- BaVNiSb2 (space group I-4m2): GGA-PBEsol density of electronic states g(E) within roughly 0.2 eV on either side of the Fermi level 0.598 states/eV per atom, spin polarization near the Fermi level 49.55 %, Hill-averaged shear modulus GH 24.17 GPa, Young's modulus E in the Hill approximation 63.55 GPa, elastic constant C11 98.27 GPa, elastic constant C12 37.18 GPa
- PbCdSnS3 (space group P3m1), +0.75% biaxial strain in the (0001) plane: GGA-PBEsol (remark: without LO-TO splitting) highest optical phonon frequency at Γ 239 cm⁻¹
- 1T-tantalum(IV) sulfide, +3.6% uniaxial strain along [11-20]: r²SCAN density of electronic states g(E) within roughly 0.2 eV on either side of the Fermi level 0.534 states/eV per atom, mean carrier speed at the Fermi energy 5.176 10⁵ m/s
- zircon-type lutetium orthovanadate (space group I41/amd): HSE06+BSE (remark: doubtful) binding energy Eb of the lowest-energy direct exciton 1.039 eV, RI at 589 nm (incl. excitons) 2.198
- CdSnCl6 (space group R-3): LDA bulk elastic modulus 39 GPa
- Cd6Se3Te2S (space group P31m): r²SCAN average volume per atom 30.2 Å³/atom
- Ba4PbTe5 (space group I4/mmm): HSE (remark: without LO-TO splitting) highest optical phonon frequency at Γ 129 cm⁻¹
- Ta5As2P3 (space group P-6m2): r2SCAN+SOC average volume per atom 16.4 Å³/atom
- ZrVSe2Te2 (space group P2/m), on the lattice of ZrHfSe2Te2: r2SCAN+rVV10 density of electronic states g(E) within roughly 0.2 eV on either side of the Fermi level 0.377 states/eV per atom, spin polarization near the Fermi level 52.09 %, maximum local spin moment 1.731 Bohr magnetons
- Al5PAsSb3 (space group Imm2), at 3 GPa: r²SCAN (remark: doubtful) mean high-frequency relative permittivity 9.259, directionally averaged long-wavelength refractive index 3.043
- Sc2TeSe (space group P-6m2): rev-vdW-DF2 density of electronic states g(E) within roughly 0.2 eV on either side of the Fermi level 0.744 states/eV per atom, mean carrier speed at the Fermi energy 2.746 10⁵ m/s
- La6AsP3Se2 (space group C2): GGA-PBEsol density of electronic states g(E) within roughly 0.4 eV on either side of the Fermi level 0.339 states/eV per atom
- tetragonal silicon disulfide (space group I-42d): optB86b-vdW average volume per atom 21.6 Å³/atom; vs measured: volume 21.34 Å³/atom (diffraction)
- MoO2I2 (space group C2/c), at 2 GPa: rVV10 density of electronic states g(E) within roughly 0.2 eV on either side of the Fermi level 0.196 states/eV per atom
- L12 TaCo3, +1.5% biaxial strain in the (001) plane: r²SCAN density of electronic states g(E) within roughly 0.2 eV on either side of the Fermi level 0.715 states/eV per atom, mean carrier speed at the Fermi energy 2.914 10⁵ m/s, total energy per atom referenced to zero strain 6.948 meV/atom, mean in-plane normal stress in the tension-positive convention 6.108 GPa
- Sc4GaAl3N8 (space group R3m): HSE average volume per atom 9.9 Å³/atom